Calculated properties

Crystal; Symmetry; System; Method; Remark; Result; experiment
zinc aluminate; I4_1/amd; lead substituting for aluminum (Pb_Al), 1 in 8; DFT-HSE06; -; "calculated widest gap in the density of states around E_F 2.423 eV; calculated highest occupied to lowest unoccupied eigenvalue gap 0.000 eV"; -
Sb4Se3Te3; C2/m; sheet, 1 layer; rev-vdW-DF2; -; "mean nearest-neighbour distance 2.905 angstrom; distance between the outermost atomic planes 7.304 angstrom; a-axis lattice constant 4.158 angstrom; lattice parameter b 7.197 angstrom"; -
β-iron monoboride; -; -; PET-OMat-S (machine-learned potential); -; V/N 8.0 Å³/atom; volume 8.23 Å³/atom (300 K, diffraction)
Al4As5Ga; Imm2; -; HSE06@PBE; -; calculated minimum direct band gap 2.138 eV; -
HfZr2Se6; R-3; sheet, 2 layers; PET-MAD-S 1.6+D3(BJ) (machine-learned potential); -; cleaving energy 0.34 J/m^2; -
Li2MgMn3O8; R-3m; neutral manganese antisite on the lithium site (Mn_Li), 28-atom cell, from the pure elements; DFT-PBE; -; E_form 1.57 eV; -
Sn2ZrPtTe2S2Se4; -; sheet; optB88-vdW; doubtful; IP 5.23 eV; -
Al2TeSe; -; neutral Se-on-Te antisite in a sheet, 36-atom cell; DFT-r2SCAN; doubtful; electron affinity χ 3.59 eV; -
MnNiO6Ti2; R3; neutral titanium antisite on the manganese site (Ti_Mn), 40-atom cell, from the pure elements; rev-vdW-DF2; doubtful: it includes the strain energy of another functional's geometry; E_form -3.25 eV; -
Si2TaTi; Pmmm; -; DFT-PBE; -; V/N 15.3 Å³/atom; -
quartz-type germanium oxide; -; -; PET-OMAD-S+D3(BJ) (machine-learned potential); -; V/N 13.1 Å³/atom; volume 13.54 Å³/atom (298 K, diffraction)
AgAl4Ga2Hf4Zn; P-1; -; DFT-PBEsol; -; V/N 16.8 Å³/atom; -
In2SSi(11-20) surface; R3m; 4.3 Å film; DFT (LDA); -; electron affinity χ 4.03 eV; -
CuAu-I ordered As2GaIn; P-4m2; cadmium substituting for gallium (Cd_Ga), 1 in 8; DFT (LDA); -; calculated highest occupied to lowest unoccupied eigenvalue gap 0.000 eV; -
LiCa2Mg2B3N6; Fmmm; -; PET-OMat-S (machine-learned potential); doubtful: the cell and its end members may not have kept one structure; formation energy referenced to the Im-3m phases of LiCa4B3N6 and LiMg4B3N6 -8.326 meV/atom; -
strontium bromide; Pnma; neutral vacant bromine site (Va_Br) (3-fold site), 24-atom cell; DFT-PBE; -; "net spin magnetization integrated over the cell 1 Bohr magnetons; maximum site-projected spin moment 0.030 Bohr magnetons"; -